With r2SCAN, we obtain for Ca2OClF (No. 119) a formation enthalpy of -3.24 eV atom⁻¹.
With r²SCAN+rVV10, we obtain for Ca2SnS4 (No. 82) a formation enthalpy of -1.37 eV atom⁻¹.
With r2SCAN, we obtain for La3Si3Sb (No. 12) a volumetric mass density of 5.36 g cm⁻³, a ΔE vs. competing phases of 119 meV per atom, a cohesive energy of 4.92 eV atom⁻¹ and an electronic density of states at the Fermi level N(E_F) of 0.43 per eV per atom.
With r²SCAN+rVV10, we obtain for BeP2 (No. 33) a formation enthalpy of -0.37 eV atom⁻¹.
With r2SCAN, we obtain for a (011)-oriented Ta3W surface (No. 71) an E_surf of 3.03 J/m².
Calculations on BaSrY2S5 (No. 11) with r2SCAN yield an average volume per atom of 26.3 A^3/atom.
With HSE06, we obtain for SrB4O7 (Pnma) a calculated minimum direct band gap of 9.02 eV, a volumetric mass density of 4.00 g cm⁻³ and a ΔE vs. competing phases of 5 meV per atom. In experiments on SrB4O7 (Pmn21), the density is 4 g/cm³.
With r²SCAN+rVV10, we obtain for bismuthinite (Bi2S3) (No. 62) an average volume per atom of 26.8 A^3/atom. In experiments on it, the volume is 25.35 Å³/atom (diffraction).